Q: What does LAK give for m-Li2ZrO3?
A: The a-axis length is 5.467 Å, the length of lattice vector b is 9.072 Å, the cell length c is 5.476 Å and the β is 113.02 degrees.
In experiments on it, a = 5.422, b = 9.022, c = 5.419 Å (neutron powder diffraction, on the paper's own axes).

Task: estimate the r2SCAN+D3 result for Magnéli phase W10O29.
Answer: a-axis length 12.051 Å, length of lattice vector b 3.773 Å, cell length c 23.662 Å and β 94.40 degrees
Experimentally, it has a = 12.08, b = 3.782, c = 23.62 Å (polycrystal, powder X-ray diffraction, on the paper's own axes).

Q: What does r2SCAN+D3 give for blue vitriol (CuSO4·5H2O)?
A: The a-axis length is 5.947 Å, the length of lattice vector b is 6.004 Å, the cell length c is 10.523 Å, the α is 77.33 degrees, the β is 82.45 degrees and the γ is 72.73 degrees.
When it is measured, a = 5.968, b = 6.096, c = 10.637 Å (single crystal, 100 K, single-crystal X-ray diffraction, on the paper's own axes).

Task: estimate the HSE06+D3 result for CrB-type HfPt.
Answer: a-axis length 3.278 Å, length of lattice vector b 10.237 Å and cell length c 4.269 Å

Task: estimate the DFT-PBE result for PrB6 [Pm-3m].
Answer: a-axis length 4.144 Å
Measurements on PrB6 (Pm-3m) find a = 4.129 Å (CaB6 type).

Task: estimate the rev-vdW-DF2 result for V2AlC MAX phase.
Answer: a-axis length 2.895 Å and cell length c 13.073 Å
As measured, it has a = 2.91, c = 13.1 Å (MAX phase, single crystal).

Task: estimate the RPBE result for orthorhombic SiP [Cmc21] (remark: it relaxed far from the starting structure).
Answer: a-axis length 3.558 Å, length of lattice vector b 20.737 Å and cell length c 18.350 Å
Measurements on it find a = 3.526, b = 20.563, c = 13.666 Å (single crystal, 293 K, single-crystal X-ray diffraction, on the paper's own axes).

Q: What does vdW-DF2 give for orthorhombic CaZrO3 [Pnma]?
A: The a-axis length is 5.876 Å, the length of lattice vector b is 8.171 Å and the cell length c is 5.680 Å.
Experiment gives it a = 5.761, b = 8.021, c = 5.594 Å (on the paper's own axes).

Task: estimate the DFT-r2SCAN result for TmNi2B2C [I4/mmm].
Answer: a-axis length 3.464 Å and cell length c 10.494 Å
Experiment gives TmNi2B2C (I4/mmm) a = 3.49, c = 10.628 Å (5 K, 11B-enriched, neutron powder diffraction).

Q: What does RPBE give for NaFeO2 [Pna2_1]?
A: The a-axis length is 5.811 Å, the length of lattice vector b is 7.181 Å and the cell length c is 5.539 Å.
In the lab, it shows a = 5.672, b = 7.136, c = 5.377 Å (diffraction, on the paper's own axes).

Q: What does rev-vdW-DF2 give for Cr2GaC [P63/mmc]?
A: The a-axis length is 2.864 Å and the cell length c is 12.425 Å.
Experiment gives Cr2GaC (P63/mmc) a = 2.88, c = 12.61 Å (MAX phase).

Task: estimate the vdW-DF2 result for hexagonal Laves phase LaOs2.
Answer: a-axis length 5.516 Å and cell length c 9.610 Å
In the lab, it shows a = 5.419, c = 9.083 Å (MgZn2 type (C14)).

Task: estimate the PBE+D3 result for monoclinic InTaO4.
Answer: a-axis length 4.859 Å, length of lattice vector b 5.838 Å, cell length c 5.192 Å and β 91.31 degrees
In the lab, InTaO4 (P2/c) shows a = 4.829, b = 5.779, c = 5.159 Å (powder XRD, on the paper's own axes).

Q: What does DFT-r2SCAN give for NaV2O4 [C2/c]?
A: The a-axis length is 11.742 Å, the length of lattice vector b is 5.760 Å, the cell length c is 5.066 Å and the β is 107.33 degrees.

Q: What does vdW-DF-cx give for Co2SiO4 [Pnma]?
A: The a-axis length is 9.952 Å, the length of lattice vector b is 5.860 Å and the cell length c is 4.850 Å.
In experiments on it, a = 10.286, b = 5.987, c = 4.779 Å (2 K, diffraction, on the paper's own axes).

Q: What does DFT (LDA) give for BaCoF4 [Cmc2_1]?
A: The a-axis length is 4.142 Å, the length of lattice vector b is 14.037 Å and the cell length c is 5.610 Å.
In experiments on it, a = 4.21, b = 14.628, c = 5.852 Å (diffraction, on the paper's own axes).